{"compound": "titanium iridium cobalt silicide (TiIrCo2Si4)", "space_group": "Pm", "method": "SevenNet-l3i5 (machine-learned potential)", "remark": "without LO-TO splitting", "highest-frequency Γ mode without LO–TO splitting [cm-1]": 439}
{"compound": "ordered TiCl1.5Br1.5", "system": "2D form", "method": "DFT (PBE)", "remark": "without LO-TO splitting", "highest-frequency Γ mode without LO–TO splitting [cm-1]": 338}
{"compound": "calcite-type scandium borate", "space_group": "R-3c", "method": "r2SCAN meta-GGA", "remark": "without LO-TO splitting", "highest-frequency Γ mode without LO–TO splitting [cm-1]": 1235}
{"compound": "zinc-blende InP", "space_group": "F-43m", "system": "-0.75% uniaxial strain along [110]", "method": "optB88-vdW", "remark": "without LO-TO splitting", "highest-frequency Γ mode without LO–TO splitting [cm-1]": 288, "experiment": "unstrained InP (zinc blende, F-43m): highest zone-centre phonon 302 cm⁻¹ (confocal micro-Raman)"}
{"compound": "strontium zirconium tin oxide (Sr2ZrSnO6)", "space_group": "I4/m", "method": "SevenNet-0 (machine-learned potential)", "remark": "without LO-TO splitting", "highest-frequency Γ mode without LO–TO splitting [cm-1]": 746}
{"compound": "VFeSb", "space_group": "F-43m", "method": "MACE-MPA-0 (machine-learned potential)", "remark": "without LO-TO splitting", "highest-frequency Γ mode without LO–TO splitting [cm-1]": 215}
{"compound": "InGaN2", "space_group": "P3m1", "system": "-0.75% uniaxial strain along [1-100]", "method": "PET-MAD-S 1.6 (machine-learned potential)", "remark": "without LO-TO splitting", "highest-frequency Γ mode without LO–TO splitting [cm-1]": 663}
{"compound": "lanthanum palladium arsenide (LaPd2As2)", "space_group": "P4/mmm", "method": "r2SCAN meta-GGA", "remark": "without LO-TO splitting", "highest-frequency Γ mode without LO–TO splitting [cm-1]": 200}
{"compound": "GeO2", "space_group": "P6422", "system": "on the lattice of TiO2", "method": "DFT (PBEsol)", "remark": "without LO-TO splitting", "highest-frequency Γ mode without LO–TO splitting [cm-1]": 822, "experiment": "unstrained GeO2 (rutile-type, P42/mnm): highest zone-centre phonon 873 cm⁻¹ (300 K, micro-Raman spectroscopy)"}
{"compound": "AsCd2Cl", "space_group": "R3m", "system": "+2.4% biaxial strain in the (0001) plane", "method": "DFT (PBEsol)", "remark": "without LO-TO splitting", "highest-frequency Γ mode without LO–TO splitting [cm-1]": 201}
{"compound": "In2GaPAs2", "space_group": "Imm2", "system": "+1.5% biaxial strain in the (100) plane", "method": "DFT (PBE)", "remark": "without LO-TO splitting", "highest-frequency Γ mode without LO–TO splitting [cm-1]": 297}
{"compound": "HfS7SeSn3", "space_group": "Pm", "method": "optB88-vdW", "remark": "without LO-TO splitting", "highest-frequency Γ mode without LO–TO splitting [cm-1]": 330}
{"compound": "Zn3BiPAs2", "space_group": "P-6m2", "method": "MACE-MPA-0 (machine-learned potential)", "remark": "without LO-TO splitting", "highest-frequency Γ mode without LO–TO splitting [cm-1]": 291}
{"compound": "Pb3S2Se", "space_group": "I4/mmm", "method": "DFT (PBEsol)", "remark": "without LO-TO splitting", "highest-frequency Γ mode without LO–TO splitting [cm-1]": 185}
{"compound": "C2GePb", "space_group": "P-4m2", "system": "+2% uniaxial strain along [110], other dimensions held", "method": "PET-OMat-S (machine-learned potential)", "remark": "without LO-TO splitting", "highest-frequency Γ mode without LO–TO splitting [cm-1]": 598}
{"compound": "Ge6O8Si", "space_group": "P6_3mc", "method": "MACE-MPA-0 (machine-learned potential)", "remark": "without LO-TO splitting", "highest-frequency Γ mode without LO–TO splitting [cm-1]": 816}